Simulation summary

## ZnCu₂GeSe₂Te₂ (Fmm2, #42), at the lattice parameters of Cu₂CdGeSe₂Te₂
HSE06 results
remark: doubtful
theoretical minimum direct band gap: 0.298 eV

## phenacite-type Ge₃N₄, shear strain of +2.4% between the [1-100] and [11-20] directions
PBEsol results
lowest zone-center optical phonon frequency (negative if imaginary): 104.8 cm^-1
average high-frequency dielectric constant: 5.191
directionally averaged long-wavelength refractive index: 2.278
lab value: unstrained Ge3N4 (Fd-3m): refractive index = 2.4 (Brillouin scattering combined with laser ultrasonics)

## SrBaRbO₆I (R3, #146)
PBEsol results
theoretical minimum direct band gap: 2.328 eV

## LuY₃B₄ (Cm, #8)
PBEsol results
ΔEf: -0.43 eV per atom